Computed values

HfVMoC2 (space group #160)
functional: DFT-r2SCAN
remark: without LO-TO splitting
highest phonon wavenumber at q = 0 (without LO–TO splitting): 668 cm^-1

boron thiophosphate (space group #82)
functional: MACE-MPA-0 (machine-learned potential)
remark: without LO-TO splitting
highest phonon wavenumber at q = 0 (without LO–TO splitting): 579 cm^-1

fergusonite yttrium orthoniobate (space group #15)
functional: DFT-PBEsol
ρ: 5.638 g/cm³
average distance from each atom to its closest neighbor: 1.952 Å
a-axis lattice constant: 6.993 Å
cell length b: 10.90 Å
lattice constant c: 5.054 Å
β angle of the conventional unit cell: 131.3 °
experiment: density = 5.57 g/cm³ (β-fergusonite, calculated from cell), a = 7.645, b = 10.999, c = 5.317 Å (structure refinement by Weitzel & Schröcke, on the paper's own axes)

Zn2SSe (space group P-4m2), -3% biaxial strain in the (001) plane, other dimensions held
functional: DFT-PBEsol
average distance from each atom to its closest neighbor: 2.309 Å
shortest S nearest-neighbour distance: 2.287 Å
first-shell S bond distance (max.): 2.287 Å